Computed values

SrMnSn2 (I4/mmm) was studied in MACE-MPA-0 (machine-learned potential) (remark: not the ground state), where its atomic volume equals 29 Å^3/atom.

Within GGA-PBEsol, orthorhombic LiH2OI (Cmcm) is found to have an atomic volume of 15 Å^3/atom.

When unstrained CoFe (Pm-3m) is measured, the volume is 11.66 Å³/atom (diffraction). Within EAM (force field), orthorhombic CoFe (Imma) ((001) plane strained biaxially by -0.8%) is found to have an atomic volume of 11 Å^3/atom.

Within GGA-PBE, cubic Si3C5 (P-43m) ((001) plane strained biaxially by -1.5%) is found to have an atomic volume of 9 Å^3/atom.

In the lab, unstrained Cs2SnCl6 (Fm-3m) shows a volume of 30.97 Å³/atom (diffraction). Within GGA-PBE, vacancy-ordered double perovskite cesium hexachlorostannate (Fm-3m) ((001) plane strained biaxially by +1%) is found to have an atomic volume of 35 Å^3/atom.

rhombohedral InAl6P2Sb5 (R3m) was studied in MACE-MPA-0 (machine-learned potential), where its atomic volume equals 28 Å^3/atom.

When VS (P63/mmc) is measured, the volume is 14.21 Å³/atom (diffraction). Within r2SCAN meta-GGA, NiAs-type vanadium monosulfide is found to have an atomic volume of 13 Å^3/atom.

As measured, SnS (Fm-3m) has a volume of 24.39 Å³/atom (diffraction). Within DFT-LDA, rock-salt tin monosulfide is found to have an atomic volume of 23 Å^3/atom.

Within GGA-PBEsol, orthorhombic InB2P3 (Imm2) is found to have an atomic volume of 15 Å^3/atom.

Within optB88-vdW, monoclinic BiSbSe3 (P21/m) is found to have an atomic volume of 30 Å^3/atom.

As measured, unstrained WSi2 (I4/mmm) has a volume of 13.48 Å³/atom (diffraction). Within GGA-PBE, tetragonal tungsten disilicide (under uniaxial strain of -1.5% in the [100] direction) is found to have an atomic volume of 14 Å^3/atom.

Within GGA-PBEsol, orthorhombic PtNi2Al3 (Fmm2) (under uniaxial strain of -1.2% in the [100] direction) is found to have an atomic volume of 13 Å^3/atom.

AuCuBr2 (P-4m2) was studied in PBE+D3(BJ), where its atomic volume equals 23 Å^3/atom.

Measurements on LaScO3 (Pnma) find a volume of 13.31 Å³/atom (diffraction). LaScO3 (R-3c) was studied in revTPSS, where its atomic volume equals 13 Å^3/atom.

Within EAM (force field), monoclinic FeCo2Pt (Cm) (under uniaxial strain of +0.75% in the [001] direction) is found to have an atomic volume of 12 Å^3/atom.

tetragonal Ga2S2Te (I41md) was studied in r2SCAN meta-GGA, where its atomic volume equals 26 Å^3/atom.